First-principles data

Task: estimate the AM05 result for Si incorporated on the Ga sublattice (SiGa) (site 2 of 2) in Ga3AlAs4 (space group #25) (1 in 12).
Answer: theoretical widest DOS gap near the Fermi level EF 0.746 eV and theoretical gap between the highest occupied and lowest unoccupied levels 0.000 eV
In the lab, Ga0.75Al0.25As (alloy, F-43m) shows a band gap of 1.81 eV (film, 300 K, direct, reflectivity).

Q: What does r2SCANh give for P substituting for Cu in Cu2O (space group Pn-3m) (1 in 32) (remark: doubtful)?
A: The theoretical widest DOS gap near the Fermi level EF is 0.496 eV and the theoretical gap between the highest occupied and lowest unoccupied levels is 0.496 eV.
Measurements on undoped Cu2O (cuprite, Pn-3m) find a band gap of 2.17 eV.

Q: What does HSE give for Sb incorporated on the Zn sublattice (SbZn) (site 2 of 3) in Hg3Zn3S2Se4 (space group #156) (1 in 12)?
A: The theoretical widest DOS gap near the Fermi level EF is 0.292 eV and the theoretical gap between the highest occupied and lowest unoccupied levels is 0.000 eV.

Task: estimate the HSE result for a neutral Al interstitial (Al_i) in InGaAl2O6 (space group #148) (40-atom cell).
Answer: theoretical widest DOS gap near the Fermi level EF 3.164 eV and theoretical gap between the highest occupied and lowest unoccupied levels 0.000 eV

Q: What does HSE give for In7HgP4As4 (space group #1) (close pair)?
A: The theoretical widest DOS gap near the Fermi level EF is 0.430 eV and the theoretical gap between the highest occupied and lowest unoccupied levels is 0.000 eV.

Q: What does WC give for vanadium incorporated on the Ta sublattice in M'-LuTaO4 (space group #13) (1 in 4)?
A: The theoretical widest DOS gap near the Fermi level EF is 2.322 eV and the theoretical gap between the highest occupied and lowest unoccupied levels is 2.322 eV.

Q: What does BEEF-vdW give for Y2ScIn3Se6 (space group #12)?
A: The theoretical widest DOS gap near the Fermi level EF is 0.372 eV and the theoretical gap between the highest occupied and lowest unoccupied levels is 0.372 eV.

Task: estimate the LC-ωPBE result for orthorhombic perovskite CaZrO3.
Answer: theoretical widest DOS gap near the Fermi level EF 11.22 eV and theoretical gap between the highest occupied and lowest unoccupied levels 11.22 eV

Q: What does r2SCANh give for a neutral vacancy on the S sublattice (VS) (site 3 of 3) in Cd6S5Se (space group #146) (24-atom cell)?
A: The theoretical widest DOS gap near the Fermi level EF is 2.050 eV and the theoretical gap between the highest occupied and lowest unoccupied levels is 2.050 eV.

Task: estimate the HSE result for beta-CuCNS (space group #186).
Answer: theoretical widest DOS gap near the Fermi level EF 3.499 eV and theoretical gap between the highest occupied and lowest unoccupied levels 3.499 eV
As measured, it has a band gap of 3.6 eV.

Q: What does PBEsol+SOC give for InAl2B3N6 (space group Cm)?
A: The theoretical widest DOS gap near the Fermi level EF is 1.496 eV and the theoretical gap between the highest occupied and lowest unoccupied levels is 1.496 eV.

Task: estimate the HISS result for In4Ga4S3Se5 (space group P3m1).
Answer: theoretical widest DOS gap near the Fermi level EF 1.380 eV and theoretical gap between the highest occupied and lowest unoccupied levels 1.380 eV

Task: estimate the HSE result for Ba2SrO3 (space group Fddd).
Answer: theoretical widest DOS gap near the Fermi level EF 3.672 eV and theoretical gap between the highest occupied and lowest unoccupied levels 3.672 eV

Task: estimate the TM result for scheelite-type LuVO4.
Answer: theoretical widest DOS gap near the Fermi level EF 2.724 eV and theoretical gap between the highest occupied and lowest unoccupied levels 2.724 eV
Experimentally, LuVO4 (I41/amd) has a band gap of 3.87 eV (luminescence excitation spectra).

Task: estimate the TASK result for Zr substituting for Nb in Ba2BiNbO6 (space group I4/m) (1 in 4).
Answer: theoretical widest DOS gap near the Fermi level EF 2.751 eV and theoretical gap between the highest occupied and lowest unoccupied levels 0.000 eV
In experiments on Ba2BiNbO6 (double perovskite, R-3), the band gap is 2.8 eV (film, 300 K, UV-vis-NIR absorption).

Q: What does TASK give for AgZn2AlS4 (space group #121)?
A: The theoretical widest DOS gap near the Fermi level EF is 3.466 eV and the theoretical gap between the highest occupied and lowest unoccupied levels is 3.466 eV.

Q: What does DD-RSH-CAM give for a neutral vacancy on the Cd sublattice (VCd) (site 3 of 3) in Cd3ZnSe2Te2 (space group #6) (32-atom cell) (remark: doubtful: a hybrid seldom loses a moment, so this one has probably kept a false state from its start)?
A: The theoretical widest DOS gap near the Fermi level EF is 1.300 eV, the net spin magnetization integrated over the cell is 0.000 μB and the largest on-site spin moment is 0.000 μB.

Task: estimate the HSE result for In12Ga2SnP13 (space group #146).
Answer: theoretical widest DOS gap near the Fermi level EF 1.053 eV and theoretical gap between the highest occupied and lowest unoccupied levels 0.000 eV

Task: estimate the HSE result for Bi incorporated on the Hg sublattice (BiHg) (site 1 of 2) in AgHg2BSe4 (space group #82) (1 in 8).
Answer: theoretical widest DOS gap near the Fermi level EF 0.611 eV and theoretical gap between the highest occupied and lowest unoccupied levels 0.000 eV

Task: estimate the LDA (VWN) result for S incorporated on the I sublattice (SI) in ScClI2 (space group #12) (25% S).
Answer: theoretical widest DOS gap near the Fermi level EF 1.399 eV and theoretical gap between the highest occupied and lowest unoccupied levels 0.000 eV

Task: estimate the HSE result for Si incorporated on the P sublattice (SiP) in chalcopyrite ZnGeP2 (1 in 16) (remark: doubtful: the moment doesn't fit the electron count, so bands are partly filled on this k-mesh).
Answer: theoretical widest DOS gap near the Fermi level EF 1.169 eV, theoretical gap between the highest occupied and lowest unoccupied levels 0.000 eV, net spin magnetization integrated over the cell 0.750 μB and largest on-site spin moment 0.137 μB
Measurements on undoped ZnGeP2 (chalcopyrite, I-42d) find a band gap of 2.2 eV (0 K, direct).

Q: What does r²SCAN give for a neutral O interstitial in SnGe3Si6 (space group Imm2) (30-atom cell)?
A: The theoretical widest DOS gap near the Fermi level EF is 0.348 eV and the theoretical gap between the highest occupied and lowest unoccupied levels is 0.348 eV.

Q: What does HSE give for Se substituting for S (site 6 of 6) in MgPb3Sn2S6 (space group P3m1) (1 in 18) (remark: doubtful: the cells may differ in a second way, such as a distortion that only some of them made, so their differences needn't come from the stated change)?
A: The theoretical widest DOS gap near the Fermi level EF is 1.063 eV and the theoretical gap between the highest occupied and lowest unoccupied levels is 1.063 eV.

Task: estimate the LDA result for a neutral vacancy on the P sublattice (VP) (next to 2 Ga and 2 In) in In2Ga3P4As (space group #8) (30-atom cell).
Answer: theoretical widest DOS gap near the Fermi level EF 0.459 eV and theoretical gap between the highest occupied and lowest unoccupied levels 0.000 eV

Q: What does SCAN give for Cd incorporated on the Al sublattice (CdAl) in InAlPAs (space group #115) (25% Cd)?
A: The theoretical widest DOS gap near the Fermi level EF is 1.141 eV and the theoretical gap between the highest occupied and lowest unoccupied levels is 0.000 eV.

Task: estimate the HSE result for Be incorporated on the Mg sublattice (BeMg) (6-fold site) in Mg2PdO4 (space group #74) (1 in 16).
Answer: theoretical widest DOS gap near the Fermi level EF 2.498 eV and theoretical gap between the highest occupied and lowest unoccupied levels 2.498 eV

Task: estimate the GGA-PBEsol result for Hf substituting for Ta (site 1 of 2) in Bi4Ta2O11 (space group P-1) (1 in 4) (remark: doubtful: the cell isn't fully relaxed).
Answer: theoretical widest DOS gap near the Fermi level EF 2.387 eV and theoretical gap between the highest occupied and lowest unoccupied levels 0.000 eV

Q: What does PBE0-1/3 give for a neutral vacancy on the As sublattice (VAs) in CaAsN (space group #11) (48-atom cell) (remark: doubtful: the cell isn't fully relaxed)?
A: The theoretical widest DOS gap near the Fermi level EF is 0.686 eV, the theoretical gap between the highest occupied and lowest unoccupied levels is 0.686 eV, the net spin magnetization integrated over the cell is 1 μB and the largest on-site spin moment is 0.726 μB.

Task: estimate the HSE result for a neutral vacancy on the F sublattice (VF) in Mn2SnF6 (space group #162) (27-atom cell).
Answer: theoretical widest DOS gap near the Fermi level EF 1.785 eV, theoretical gap between the highest occupied and lowest unoccupied levels 1.632 eV, net spin magnetization integrated over the cell 29 μB and largest on-site spin moment 4.438 μB

Task: estimate the GGA-PBEsol result for a neutral S-on-Te antisite (STe) in Pb4S2SeTe (space group #5) (32-atom cell).
Answer: theoretical widest DOS gap near the Fermi level EF 0.258 eV and theoretical gap between the highest occupied and lowest unoccupied levels 0.258 eV

Task: estimate the CAM-B3LYP result for a neutral vacancy on the Y sublattice (VY) (site 4 of 4) in Y4Al2O9 (space group #14) (60-atom cell) (remark: doubtful).
Answer: theoretical widest DOS gap near the Fermi level EF 4.950 eV

Task: estimate the GGA-PBEsol result for Na incorporated on the Ba sublattice (NaBa) in rhombohedral BaTiO3 (1 in 9).
Answer: theoretical widest DOS gap near the Fermi level EF 2.260 eV and theoretical gap between the highest occupied and lowest unoccupied levels 0.000 eV
In the lab, undoped BaTiO3 (tetragonal, P4mm) shows a band gap of 3.26 eV (298 K).